Calculated properties

According to r2SCAN+D4, tetragonal Bi3 O2 S3 in I4/mmm (+2.4% biaxial strain in the (001) plane) has a strain energy of 14.22 meV atom⁻¹ and a mean in-plane stress σ_∥ (positive = tensile) of 4.448 GPa.
At the hybrid DFT (HSE06) level, tetragonal Cu1 Na2 S4 Sb1 in I-42m shows an electron band mass of 0.32 mₑ.
According to PET-OMat-S (machine-learned potential), tetragonal Co2 Mg1 Ta1 in P4/mmm (+1.6% biaxial strain in the (001) plane, other dimensions held) has a strain energy of 7.023 meV atom⁻¹ and a mean in-plane stress σ_∥ (positive = tensile) of 4.722 GPa.
According to DFT (PBEsol), tetragonal ordered ZnS0.25Se0.75 in I-42m (+1% uniaxial strain along [001]) has a static k value of 10.0.
At the DFT (LDA) level, trigonal Al3 As6 B2 Ga1 in P3m1 (remark: doubtful: it includes the strain energy of another functional's geometry) shows a ΔH_f of -0.11 eV/atom.
According to MACE-MPA-0 (machine-learned potential), Hf2PtNiGe2 in R3m (on the lattice of Ti2PtNiGe2) (remark: without LO-TO splitting) has a highest optical phonon frequency at Γ of 276 1/cm.
According to SevenNet-0 (machine-learned potential), cubic Nb1 V2 in Fd-3m has a shear modulus (VRH average) of 43.07 GPa, an aggregate Young's modulus Y (VRH) of 120.3 GPa, a c11 of 247.5 GPa, a c12 of 167.8 GPa, a c44 of 45.35 GPa and a VRH Poisson's ratio of 0.397.
According to hybrid DFT (HSE06), NaCl-type SrO (+0.8% biaxial strain in the (001) plane) has a computed direct band gap of 4.873 eV. Measurements on unstrained SrO (NaCl type, Fm-3m) find a smallest direct gap of 5.79 eV (single crystal, 2 K, direct gap at X point).
At the DFT (r2SCAN) level, Rb4Li4TeSe3 in I4mm shows a cell volume per atom of 28.1 Å³/atom.
According to M06-HF, Pb4Cd2S3Se3 in C2/m (+0.75% uniaxial strain along [010]) has a computed direct band gap of 5.877 eV.
According to DFT (PBEsol), ZrTa2MoSi2 in Cm has a ΔH_f of -0.57 eV/atom.
According to PET-MAD-S 1.6 (machine-learned potential), AgInZrSe3 in P21/m has a θ_D^el of 169.9 K.
At the DFT (PBEsol) level, orthorhombic Ba1 Ge2 Pd1 Si1 in Fmm2 shows a cell volume per atom of 20.4 Å³/atom.
At the DFT (r2SCAN) level, rhombohedral Al1 Ni1 Sr2 in R3m shows a ΔH_f of -0.17 eV/atom.
At the DFT (r2SCAN) level, monoclinic Hf1 P2 Y1 in C2/m shows a cell volume per atom of 20.0 Å³/atom.
At the r2SCAN+SOC level, hexagonal C2 Sn1 V4 Zn1 in P-6m2 shows a cell volume per atom of 12.6 Å³/atom.
At the DFT (LDA) level, trigonal C1 Ge3 Pb4 in P3m1 shows a c33 of 85.08 GPa, a c44 of 9.19 GPa, a VRH Poisson's ratio of 0.358, an isotropic aggregate V_P of 2.745 km/s, a S-wave velocity of the polycrystalline material of 1.289 km/s and a θ_D^el of 147.4 K.
According to mBEEF, rhombohedral Al3 In2 P2 Sb3 in R3m (at 1 GPa) has a cell volume per atom of 27.3 Å³/atom.
At the PET-OMAD-S (machine-learned potential) level, TaW in Cmmm shows a shear modulus (VRH average) of 64.82 GPa, an aggregate Young's modulus Y (VRH) of 177.9 GPa, a VRH Poisson's ratio of 0.372, an isotropic aggregate V_P of 4.170 km/s, a S-wave velocity of the polycrystalline material of 1.881 km/s and a θ_D^el of 247.9 K.
According to DFT (LDA), cubic Ca1 F6 Mg1 Rb2 in Fm-3m (remark: without LO-TO splitting) has a highest optical phonon frequency at Γ of 507 1/cm.
At the PET-OMAD-S+D3(BJ) (machine-learned potential) level, Sc2SSe2 in R-3m shows a compression modulus of 50 GPa.
According to LMBJ, InSbO3 in R3m has an electron band mass of 0.62 mₑ.
At the PET-OMAD-S (machine-learned potential) level, cubic Ge1 Nb1 Rh1 in F-43m shows a lowest zone-centre optic mode frequency (negative when imaginary) of 205.8 1/cm, an average lattice thermal conductivity at 300 K of 32.35 W m⁻¹ K⁻¹ and an orientation-averaged phonon thermal conductivity at 300 K for isotopically pure material of 34.49 W m⁻¹ K⁻¹.
According to DFT (r2SCAN), orthorhombic ordered W1.5Mo0.5Ru in Cmmm has a cell volume per atom of 15.2 Å³/atom.
According to MS1, orthorhombic ZnSiN2 in Pna21 (+5.4% shear strain between [001] and [100]) (remark: doubtful: the cell may not be fully relaxed) has a strain energy of 9.389 meV atom⁻¹.
According to DD-RSH-CAM, palmierite-type Sr3V2O8 (-3.6% biaxial strain in the (0001) plane) has a computed direct band gap of 7.385 eV. Measurements on unstrained Sr3V2O8 (R-3m) find an optical gap of 3.75 eV (powder, diffuse reflectance edge).
According to hybrid DFT (HSE06), Ru2Si3 in I4/mmm has a net magnetization of 0.33 μB per atom.
According to hybrid DFT (HSE06), tetragonal H2 La1 O2 Y1 in P-4m2 (1 + 1 superlattice) has a computed band gap of 4.31 eV.
According to PET-OMAD-S (machine-learned potential), rhombohedral C1 O1 Ru2 in R3m (remark: without LO-TO splitting) has a highest optical phonon frequency at Γ of 549 1/cm.
At the MACE-MPA-0 (machine-learned potential) level, Pd5SbGe in P4/mmm (remark: without LO-TO splitting) shows a highest optical phonon frequency at Γ of 224 1/cm.
According to hybrid DFT (HSE06), monoclinic F4 O2 Rb2 W1 in C2/m has a computed band gap of 4.26 eV.
According to DFT (PBEsol), NaAlAsH in P63mc (-2% uniaxial strain along [11-20]) has a strain energy of 2.030 meV atom⁻¹ and a uniaxial stress (+ tensile, − compressive) of -1.772 GPa.